Compound	Symmetry	System	measured	Functional	Result
ReO3-type TiF3	-	-	-	GGA-PBEsol	elastic modulus C12 26.17 GPa; elastic modulus C44 20.28 GPa; maximum local spin moment 0.913 Bohr magnetons; Hill-averaged Poisson ratio 0.316; isotropic aggregate VP 7.733 km s⁻¹; speed of sound (shear waves, polycrystal) 4.015 km s⁻¹
rhombohedral perovskite LaCuO3	-	-3% uniaxial strain along [0001]	unstrained LaCuO3 (R-3c): volume = 11.54 Å³/atom (diffraction)	SevenNet-l3i5 (machine-learned potential)	V/N 11.7 Å3/atom
gold chloride (AuCl3)	No. 14	at 2 GPa	-	HSE06+D3	computed Eg 2.41 eV
Pb2GeBeTe4	Cmmm	-	-	HSE06 hybrid DFT	computed Eg^dir 0.731 eV
barium aluminum niobium oxide (Ba2AlNbO6)	No. 225	+1% biaxial strain in the (111) plane	-	DD-r2SCANH	computed Eg 5.18 eV
sodium neptunium oxide (Na5NpO6)	No. 12	+0.75% biaxial strain in the (100) plane	unstrained Na5NpO6 (C2/m): volume = 13.07 Å³/atom (298 K, diffraction)	PBEsol+D3(BJ)+SOC	V/N 12.4 Å3/atom
strontium calcium chloride (Sr2CaCl6)	No. 12	-	-	r2SCAN meta-GGA	median of the optical transition energies 9.879 eV
Ca4SnGeTe6	No. 12	-	-	GGA-PBEsol	directionally averaged hole effective mass (harmonic mean) 0.318 m0